The (100) surface of NaBa16Ag7Sc8O32 in I4/mmm was studied in DFT-r2SCAN, where its surface energy per unit area equals 0.97 J/m².
Within DFT-r2SCAN, the (103) surface of La2MgRh4Ge3 in P-4m2 is found to have a surface energy per unit area of 1.28 J/m².
Within DFT-PBEsol, LaThCo$_{4}$ in F$\bar{4}$3m is found to have a V/N of 15.0 Å³/atom.
Within DFT-r2SCAN, Sc$_{4}$Al$_{2}$O in I4/mmm is found to have a shear modulus μ of 38 GPa and a Young's modulus of 99 GPa.
Within DFT-r2SCAN, Li24AuNb7O32 in R3m is found to have a B$_{0}$ of 101 GPa.
Within r2SCAN+rVV10, CsAs3O8 in C2/c is found to have a V/N of 14.5 Å³/atom. In the lab, CsAs3O8 (C2/c) shows a volume of 14.53 Å³/atom (293 K, diffraction).
Within DFT-r2SCAN, Y$_{3}$Ni$_{3}$Si in Cmcm is found to have a formation energy of -0.56 eV per atom.
Within DD-r2SCANH with spin-orbit coupling, AgRhS$_{2}$ in P2$_{1}$/m is found to have a calculated bandgap energy of 1.42 eV.
Within HSE06 with spin-orbit coupling, wurtzite InAs in P63mc is found to have an offset of the lowest direct bandgap above the fundamental bandgap (HSE06 hybrid functional with spin–orbit interaction) of 0.00 eV and a HSE06 band gap reduction due to spin-orbit coupling of 0.12 eV.
Zr$_{5}$N$_{2}$ in C2/c was studied in DFT-PBEsol, where its V/N equals 16.8 Å³/atom.
La$_{4}$ThBi$_{5}$ in I4/m was studied in r2SCAN+rVV10, where its D$_{calc}$ equals 8.53 g/cc, its formation energy ΔE$_{cp}$ relative to the most competing phases equals 0 meV/atom, its cohesive energy E$_{c}$ equals 4.81 eV per atom and its Fermi-level density of states equals 0.28 per eV per atom.
Within G₀W₀@r2SCAN (with r2SCAN's spin-orbit coupling added), matlockite-type BaClF in P4/nmm is found to have a calculated minimum direct band gap (G0W0+SOC) of 8.54 eV and a calculated offset of the smallest direct gap above the band gap in G0W0 with SOC of 0.00 eV.
Within HSEsol, TaNbO4 in C2/m is found to have a formation energy of -2.75 eV per atom.
Within DFT-r2SCAN, YRuIn5 in P4/mmm is found to have a V/N of 22.9 Å³/atom.
A dilute H solute in TiMoC$_{2}$ in R$\bar{3}$m was studied in DFT-r2SCAN, where its C-site substitutional solution enthalpy of H equals -0.79 eV, its enthalpy of solution of H substituting for C at the solubility limit equals -0.56 eV and its volume change per H atom substituting for C equals 0.6 Å³.
Mn$_{3}$ZnC(100) in Pm$\bar{3}$m was studied in DFT-r2SCAN, where its surface energy per unit area equals 1.68 J/m².